Simulation summary

* zinc-blende aluminum antimonide, geometry from r2SCAN plus rVV10 nonlocal correlation: r2SCAN+rVV10's gap plus its shift to 300 K, by r2SCAN's harmonic phonons, and in part a learned potential's expansion of a structure that it relaxed and DFT didn't calculated band gap 1.31 eV [experimental value: band gap = 1.6 eV (300 K)]
* BiVO2(SeO3)2 (P21/c): B3LYP (remark: it relaxed far from the starting structure) calculated band gap 4.51 eV
* orthorhombic Cs2HgSe2 (Pbam): r2SCAN meta-GGA calculated band gap 2.24 eV [experimental value: band gap = 2.9 eV (powder, diffuse reflectance)]
* BaSi2O5 (Pnma): r2SCAN0 calculated band gap 7.71 eV
* Ti4O7 (P-1): revPBE+D3 calculated band gap 0.00 eV [experimental value: Ti4O7 (phase not stated): optical gap = 0.25 eV (low-temperature phase, absorption onset near 5 um, optical absorption onset)]
* CoTiO3 (R-3), on the r2SCAN+U structure: mBJ calculated band gap 2.89 eV [experimental value: band gap = 2.2 eV]
* alpha-bismuth oxide (P2_1/c): rVV10 calculated band gap 2.06 eV [experimental value: band gap = 2.8 eV (approximate)]
* orthorhombic Ag2PdO2 (Immm): HSE06+D3 calculated band gap 1.11 eV
* hexagonal In2BP3O12 (P6_3/m): r2SCANh calculated band gap 5.89 eV
* dimorphite (tetraarsenic trisulfide): PBE+D3 calculated band gap 1.65 eV
* Bi2O2Se (I4/mmm): r2SCAN0 calculated band gap 2.06 eV
* o-LuFeO3, using the r2SCAN+U-optimized structure: LC-ωPBE calculated band gap 8.96 eV [experimental value: optical gap = 2.06 eV (orthorhombic perovskite, powder, UV-visible absorbance)]